SrPtAs in I41md | GGA-PBEsol (remark: doubtful) | ab-plane electron-phonon resistivity at 300 K 43.27 μΩ-cm | EPC constant λ 0.454
Sr₆SeTe₃S₂ in C2, no. 5 | HSE | computed direct band gap 2.986 eV
NaLi₂GaI₄ in I4/mmm, no. 139 | GGA-PBEsol | elastic stiffness constant C33 44.45 GPa | elastic stiffness constant C44 8.00 GPa | maximum zone-centre vibrational frequency of the computational cell 158.7 cm^-1 | νH 0.262 | longitudinal wave velocity of the polycrystalline aggregate 2.869 km s⁻¹ | isotropic aggregate VS 1.630 km s⁻¹
RbFeSe₂ in I4̄m2, no. 119 | WC (remark: not the ground state) | density of electronic states g(E) within roughly 0.2 eV on either side of the Fermi level 0.948 states/eV per atom | mean Fermi speed 2.797 10⁵ m/s | spin polarization near EF -31.53 % | largest atomic spin magnetic moment 2.097 μ_B [observed: RbFeSe2 (C2/c): ordered moment 2.66 μB (powder, for Fe, neutron diffraction)]
Mg₂BeHgZn₂Te₆ in C2, no. 5, [100]–[010] shear strain: +4.5% | DD-r2SCANH | computed direct band gap 2.236 eV
LiSr₂PO in P4/mmm, no. 123 | SG4 | K0 60 GPa
Li₂CdSiSe₂Te₂ in Fmm2, no. 42 | SevenNet-0+D3(BJ) (machine-learned potential) | formation enthalpy -0.65 eV atom⁻¹
TiPt6Pd in P4/mmm | MACE-MPA-0 (machine-learned potential) | average volume per atom 15.5 Å3/atom
TaW2MoCo2 in Fmm2 | GGA-PBEsol | longitudinal wave velocity of the polycrystalline aggregate 5.632 km s⁻¹ | isotropic aggregate VS 3.032 km s⁻¹ | Debye temperature from elastic constants 417.6 K
MgAl₂O₄ spinel in Fd3̄m, no. 227, (111) in-plane biaxial strain of -0.8% | rigid-ion Morse (force field) | average volume per atom 9.3 Å3/atom [observed: unstrained MgAl2O4 (Fd-3m): volume 9.87 Å³/atom (diffraction)]
Zn₂Al in Cmmm, no. 65 | vdW-DF-C09 | average volume per atom 14.8 Å3/atom
cubic BAs, +3% axial strain in the [001] direction | HISS | computed Eg 1.88 eV [observed: unstrained BAs (cubic (zinc blende), F-43m): band gap 1.82 eV (single crystal, 300 K, UV-visible absorption)]
Rb₄HgSb₂ in R3̄m, no. 166 | r²SCAN (remark: without LO-TO splitting) | maximum zone-center phonon frequency (no LO-TO splitting) 187 cm^-1
La₂C₂P₄ClF in Pm, no. 6 | vdW-DF2 | formation enthalpy -1.09 eV atom⁻¹
LuTiNO₂ in I2₁2₁2₁, no. 24 | GGA-PBEsol | average volume per atom 11.1 Å3/atom
CeSH in P6₃/mmc, no. 194, at the lattice parameters of CeSeH | GGA-PBEsol | frequency of the lowest Γ-point optical mode (negative values denote imaginary frequencies) 82.32 cm^-1
NbPd2Al in P4/mmm | GGA-PBEsol | elastic stiffness constant C13 166.7 GPa | elastic stiffness constant C33 259.3 GPa | elastic stiffness constant C44 119.2 GPa | νH 0.318 | longitudinal wave velocity of the polycrystalline aggregate 5.702 km s⁻¹ | isotropic aggregate VS 2.945 km s⁻¹
CsNa₂InCl₆ in R3, no. 146 | r²SCAN | density ρ 2.930 g/cm3 | average nearest-neighbour interatomic distance 2.671 Å | lattice parameter along the a axis 7.117 Å | cell length c 19.62 Å | avg. NN distance at the In site (6 neighbors) 2.551 Å
Hf₂MoSi₆ in C222, no. 21 | SevenNet-0 (machine-learned potential) | K0 164 GPa
La₄Au₂Zn₃Ag₃ in Fmm2, no. 42 | r²SCAN | density of electronic states g(E) within roughly 0.4 eV on either side of the Fermi level 0.707 states/eV per atom | maximum zone-centre vibrational frequency of the computational cell 172.8 cm^-1
Y₂InN in P6₃/mmc, no. 194 | GGA-PBEsol | elastic stiffness constant C33 171.6 GPa | elastic stiffness constant C44 49.75 GPa | νH 0.254 | longitudinal wave velocity of the polycrystalline aggregate 5.107 km s⁻¹ | isotropic aggregate VS 2.933 km s⁻¹ | Debye temperature from elastic constants 353.8 K
AgAl₅ in C2/m, no. 12, at the lattice parameters of NiAl₅ | GGA-PBEsol (remark: doubtful) | ħω_p (directional average) 9.063 eV
Ba2Se2S in P-1 | r²SCAN | average volume per atom 33.2 Å3/atom
AgZnAsS₄ in I4̄, no. 82 | SevenNet-l3i5 (machine-learned potential) | frequency of the lowest Γ-point optical mode (negative values denote imaginary frequencies) 51.04 cm^-1